DFT results

| formula | space group | case | experiment | theory | result |
|---|---|---|---|---|---|
| BaTa10C9 | P4/mmm | point defect He(i) | - | DFT (r2SCAN) | binding energy (BE) of one additional He atom -0.29 eV; relaxation volume of one He interstitial 0.1 Å3; Δμ_tot of the cell upon incorporation of a single He atom 0.00 μB |
| ordered CaSe0.5S0.5 | P63/mmc | - | - | the study of doping limits (r2SCAN+rVV10, against HSE06's band edges) | p-type Fermi level limit above Ev -0.61 eV; n-type pinning energy below the CBM -1.03 eV; larger of the n-type and p-type doping limits -0.61 eV |
| Zn2In2GaAs3Te2 | C2 | - | - | r2SCAN+rVV10 | formation energy from the elements -0.4 eV/atom |
| ordered In0.75Ga0.25N | Pmn21 | - | - | DD-RSH-CAM with spin-orbit coupling | calculated band-gap energy 1.1 eV |
| Cd4ZnBe3S8 | Pc | - | - | r2SCAN+rVV10 | formation energy from the elements -1.0 eV/atom |
| ScTi3Sn7SbO16 | P1 | - | - | hybrid DFT (HSE06) | calculated smallest direct gap 1.98 eV |
| C2N2Se | Cmce | - | - | hybrid DFT (HSE06) | calculated smallest direct gap 4.84 eV; calculated E_gap with SO coupling 4.84 eV |
| Ba3Cu4P2(10-13) surface | P-3m1 | - | - | r2SCAN+rVV10 | E_vac − EF 2.5 eV |
| MgSbTe2I | R-3m | - | - | r2SCAN+rVV10 | magnetization M 0.0 μ_B/atom |
| Bi2O3 | P23 | - | Bi2O3 (P-421c): volume = 16.91 Å³/atom (diffraction) | DFT (r2SCAN) | volume 18 Å^3/atom |
| Ti20Ga7Sn8 | Pmma | - | - | DFT (r2SCAN) | formation energy from the elements -0.5 eV/atom |
| CuGaGe2N4 | I-4 | - | - | DFT (r2SCAN) | electronic part of the relative permittivity at the r²SCAN level 6.89 |
| Os3Ir | P63/mmc | - | - | DFT (r2SCAN) | compression modulus 420 GPa |
| TaWSe4 | P-3m1 | - | - | r2SCAN+D4 | compression modulus 45 GPa |
| Mn3Fe8Si5(1 0 0) surface | Pm-3m | - | - | DFT (r2SCAN) | surface formation energy 2.2 J m-2 |
| Cs4TeO5 | I4 | - | - | DFT (r2SCAN) | decomposition energy (negative if stable) -63 meV atom⁻¹ |